Simulation summary

| formula | symmetry | system | measured | method | remark | result |
|---|---|---|---|---|---|---|
| Hf4AlN3 | P63/mmc | - | - | MACE-MPA-0 (machine-learned potential) | - | elastic stiffness coefficient c44 131.0 GPa |
| tetragonal Al2InSb3 | I-4m2, no. 119 | - | - | PBE0 | - | calculated band gap 2.04 eV |
| cubic sodium germanide (NaGe) | Fd-3m, no. 227 | - | - | PBE | - | average electron speed at the Fermi level 6.308 10⁵ m/s; direction-averaged Drude plasma frequency 4.591 eV; ρ0λ averaged over transport directions 17.04 10⁻¹⁶ Ω m² |
| magnesite (magnesium carbonate) | R-3c, no. 167 | - | - | PBE0@PBE | - | calculated minimum direct energy gap 8.423 eV |
| hexagonal barium vanadium sulfide | - | - | - | vdW-DF-cx | - | net magnetization 0.14 μB per atom |
| PbSnSSe | P4/mmm | +2% uniaxial strain along [110] | - | LDA | - | cell length a 4.195 angstrom; c lattice constant 5.883 angstrom; mass density 7.010 g/cc; avg. NN distance rNN 2.934 angstrom; shortest Pb nearest-neighbour distance 2.934 angstrom; maximum first-shell bond length around lead 2.998 angstrom |
| trigonal CuCrSeTe | P3m1, no. 156 | - | - | MACE-MPA-0 (machine-learned potential) | - | heat of formation -0.17 eV atom⁻¹ |
| orthorhombic AlB3N2As2 | Pmm2, no. 25 | - | - | HSE06@PBE | - | calculated band gap 0.93 eV |
| B2 CuTi | Pm-3m, no. 221 | - | CuTi (P4/mmm): volume 14.08 Å³/atom (diffraction) | PET-OMAD-S (machine-learned potential) | - | V/N 14.0 Å³ per atom |
| In4Ga2P3As3 | Cm | -2.25% uniaxial strain along [001] | - | PBEsol | - | calculated minimum direct energy gap 0.202 eV |
| Ni | I4/mmm | - | - | TPSS | doubtful | average DOS within approximately ±0.4 eV of the Fermi level 2.167 states/eV per atom |
| hexagonal Au2ScP2As | P-6m2, no. 187 | - | - | PBE+D3(BJ) | - | calculated band gap 0.00 eV |
| Nb2SSe3 | - | two-dimensional crystal | - | r2SCAN | - | avg. NN distance rNN 2.529 angstrom; height difference Δz between the highest and lowest atoms 3.380 angstrom; cell length a 3.448 angstrom; cell length b 5.978 angstrom; average Nb-site bond length (6 nearest neighbors) 2.576 angstrom |
| Zr6PtZn | Pm-3 | - | - | PBEsol | - | calculated band gap 0.00 eV |
| berthierite (FeSb2S4) | Pnma, no. 62 | - | volume 21.65 Å³/atom (diffraction) | r2SCAN | - | V/N 20.4 Å³ per atom |
| monoclinic Ti2ZrN3 | C2/m, no. 12 | -2.4% biaxial strain in the (010) plane | - | TPSS | - | average DOS within approximately ±0.4 eV of the Fermi level 0.375 states/eV per atom |
| rhombohedral sodium hydroxide (NaOH) | R3m, no. 160 | - | - | PBEsol | - | calculated band gap 3.40 eV |
| Pt2Al3 | P-3m1 | - | - | EAM (force field) | - | V/N 16.4 Å³ per atom |
| tetragonal NiPtZr2Ge2 | P-4m2, no. 115 | - | - | SevenNet-l3i5+D3(BJ) (machine-learned potential) | - | bulk elastic modulus 151 GPa |
| cubic Sr4SeS3 | Pm-3m, no. 221 | - | - | PBE+SOC | - | calculated band gap 2.26 eV |
| cubic SnPbBa2O6 | Fm-3m, no. 225 | - | - | PBEsol | without LO-TO splitting | highest optical phonon frequency at Γ 708 cm⁻¹ |
| cubic Hg4Te3Se | P-43m, no. 215 | - | - | PET-OMat-S+D3(BJ) (machine-learned potential) | - | V/N 33.8 Å³ per atom |
| orthorhombic Pb2Cs2Br3I3 | Cmmm, no. 65 | -0.75% biaxial strain in the (010) plane | - | PBEsol | - | mh* (harmonic average over directions) 0.145 m0; strain energy Es 0.813 meV/atom; mean in-plane normal stress in the tension-positive convention -0.394 GPa |
| wurtzite aluminum nitride | - | -1.5% biaxial strain in the (11-20) plane | unstrained AlN (wurtzite, P63mc): band gap 6.28 eV (300 K) | GW (G0W0@PBE) | - | calculated band gap 5.77 eV |
| cubic YLi2 | Fd-3m, no. 227 | - | - | MACE-MPA-0 (machine-learned potential) | - | V/N 23.4 Å³ per atom |
| MgZn2-type Zn2Ti | - | - | - | PBEsol | doubtful | average DOS within approximately ±0.4 eV of the Fermi level 1.094 states/eV per atom |
| orthorhombic MoWO6 | Imma, no. 74 | +0.5% biaxial strain in the (100) plane | - | r2SCAN | - | cell length a 7.482 angstrom; cell length b 7.524 angstrom; c lattice constant 8.080 angstrom; mass density 5.488 g/cc; avg. NN distance rNN 1.813 angstrom; shortest Mo nearest-neighbour distance 1.718 angstrom |
| trigonal Al2PSb | P3m1, no. 156 | - | - | HSE06@PBE | - | calculated band gap 0.93 eV |
| orthorhombic FeW | Cmmm, no. 65 | -2% uniaxial strain along [001] | - | EAM (force field) | - | strain energy Es 4.623 meV/atom; uniaxial stress (+ tensile, − compressive) -5.293 GPa |
| tetragonal Pt2BaSe3 | P41212, no. 92 | - | - | SevenNet-l3i5 (machine-learned potential) | - | GH 5.71 GPa; Hill-averaged Young's modulus 16.44 GPa; elastic stiffness coefficient c11 53.71 GPa; elastic stiffness coefficient c12 50.51 GPa; elastic stiffness coefficient c13 37.42 GPa; elastic stiffness coefficient c33 56.58 GPa |
| alpha-tin | Fd-3m, no. 227 | - | volume 34.19 Å³/atom (diffraction) | r2SCAN | - | V/N 35.4 Å³ per atom |
| rhombohedral CdZnCa4Li2 | R-3m, no. 166 | +3% biaxial strain in the (0001) plane, other dimensions held | - | PBEsol | - | average DOS within approximately ±0.2 eV of the Fermi level 0.989 states/eV per atom; strain energy Es 8.201 meV/atom; mean in-plane normal stress in the tension-positive convention 1.628 GPa |